Simulation summary

Ag2Sn (space group I4/mmm, tetragonal); PET-OMat-S (machine-learned potential); volume per atom: 20.4 Å³/atom
Ti3Nb2Al2C3 (space group R-3m), neutral Ti-on-Nb antisite, 40-atom cell, from the pure elements; r2SCAN meta-GGA; ΔEf: -0.36 eV
ZrRuAl (space group P-62m, hexagonal), (10-10) slab, 14.7 Å film; r2SCAN+SOC; E_vac − EF: 3.89 eV
Ag3PTe4 (space group Pmn2_1, orthorhombic), (100) slab, 13.0 Å film; HSE03; electron affinity (EA): 3.63 eV
orthorhombic SrSnO3 (space group Pnma), Cr substituting for Sn, 1 in 8; r2SCAN+rVV10; calculated largest energy gap near the Fermi level: 1.329 eV; calculated highest occupied to lowest unoccupied eigenvalue gap: 0.730 eV [observed: undoped SrSnO3 (Pnma): optical gap 4.1 eV (roughly, an indirect gap, at an unstated temperature)]
rhombohedral lanthanum gallium oxide (space group R-3c, rhombohedral), O-site H, 1 in 18; DFT (PBEsol); substitution energy: 5.36 eV
BaBF5 (space group Pmn2_1, orthorhombic), (100) slab, 9.9 Å film; PET-MAD-S 1.6 (machine-learned potential); γ_surf: 0.47 J/m2
BaCaPdO3 (space group C2/c, monoclinic); MACE-MPA-0 (machine-learned potential); volume per atom: 16.1 Å³/atom
Cu3AlGa2Te6 (space group P31m, trigonal); SCAN; mean density of states in a window of roughly ±0.4 eV centred on EF: 0.232 states/eV per atom
TaAu, film with its surfaces parallel to the (101) planes, about 12 Å thick ({111} on the underlying cubic axes), with Nb for the outermost Ta; r2SCAN meta-GGA; mean density of states in a window of roughly ±0.2 eV centred on EF: 0.756 states/eV per atom
Zr6N5 (space group C2/m, monoclinic), N-site F (site 1 of 3), 1 in 15; DFT-LDA (remark: doubtful: it includes the strain energy of another functional's geometry); substitution energy: 1.10 eV
Hf5AlSn2 (space group C2/c, monoclinic), neutral Hf vacancy (6-fold site), 32-atom cell, from the pure elements; HSE06 hybrid DFT (remark: doubtful: it includes the strain energy of another functional's geometry); ΔEf: 2.01 eV
niobia (space group C2/m, monoclinic); DFT (PBEsol); bulk modulus B0: 62 GPa
HfZr3N2 (space group Cmmm, orthorhombic), neutral H interstitial, 24-atom cell, from the pure elements; r2SCAN+SOC; ΔEf: -0.60 eV
Ba2SrCa (space group P4mm, tetragonal), (110) slab, 16.9 Å film; HISS+SOC; mean density of states in a window of roughly ±0.2 eV centred on EF: 1.159 states/eV per atom
Ag8Al (space group I4/mmm); r2SCAN meta-GGA; volume per atom: 17.0 Å³/atom
YScSe2 (space group P-3m1, trigonal), neutral Sc-on-Se antisite defect, 36-atom cell; r2SCAN meta-GGA; mean density of states in a window of roughly ±0.4 eV centred on EF: 0.681 states/eV per atom
Ag2ClI (space group I-42d, tetragonal); PET-OMAD-S (machine-learned potential); single-crystal elastic constant C44: 6.73 GPa; highest Γ-point phonon frequency of the simulation cell: 186.3 cm^-1; Voigt-Reuss-Hill Poisson ratio ν_VRH: 0.446; longitudinal sound speed in the polycrystalline material: 2.736 km s⁻¹; polycrystalline shear wave velocity: 0.856 km s⁻¹; θD^el: 94.00 K
MgPbSSe (space group P-6m2, hexagonal), neutral S-on-Se antisite defect, 32-atom cell, from the pure elements; HSE06 hybrid DFT (remark: doubtful: it includes the strain energy of another functional's geometry); ΔEf: -0.11 eV
Ta6W5Al (space group Immm, orthorhombic); r2SCAN meta-GGA; volume per atom: 16.8 Å³/atom
Al4PAsSb2 (space group Amm2, orthorhombic), P-site Se, 1 in 4; HSE06 hybrid DFT; calculated largest energy gap near the Fermi level: 0.952 eV; calculated highest occupied to lowest unoccupied eigenvalue gap: 0.000 eV
Ca3Ag2Zn (space group P4/mmm), (110) surface, 10.2 Å film; r2SCAN meta-GGA; γ_surf: 0.67 J/m2
InBiS (space group C2/m), sheet, 5 layers; MS-PBEl; electron affinity (EA): 3.86 eV
TaCo2Cu (space group P4/mmm, tetragonal), neutral Co vacancy, 32-atom cell, from the pure elements; r2SCAN meta-GGA; ΔEf: 1.86 eV
NaCaP (space group F-43m, cubic), (110) slab, 14.2 Å film; r2SCAN meta-GGA; γ_surf: 0.67 J/m2
V3Ru4Zn (space group R-3m, rhombohedral), (11-20) slab, 4.2 Å film; DFT (PBEsol); γ_surf: 2.63 J/m2
NbV6Mo2, (001) film, about 9 Å thick (on the ordered crystal's own axes), with Ta for the outermost V; DFT (PBEsol); mean NN distance: 2.582 angstrom; vertical distance between the top and bottom atoms: 7.745 angstrom; first-neighbor distance from a substitutional site to the film's host atoms: 2.583 angstrom
SnPt3SSe7 (space group P3m1, trigonal), neutral O interstitial, 48-atom cell; OFR2; mean density of states in a window of roughly ±0.4 eV centred on EF: 0.142 states/eV per atom
Sr2GeAsSb (space group P-1); r2SCAN meta-GGA; mean density of states in a window of roughly ±0.4 eV centred on EF: 0.119 states/eV per atom
MoGeSi (space group P4/nmm, tetragonal), (100) slab, 6.8 Å film; DFT (PBEsol); mean density of states in a window of roughly ±0.2 eV centred on EF: 0.446 states/eV per atom
Cd3Hg2Te5 (space group Cm, monoclinic); HSE12; calculated largest energy gap near the Fermi level: 1.055 eV; calculated highest occupied to lowest unoccupied eigenvalue gap: 1.055 eV
RbNa2SbO4 (space group I-42m), (100) surface, 11.9 Å film; DFT (PBEsol); ionization potential (IP): 6.36 eV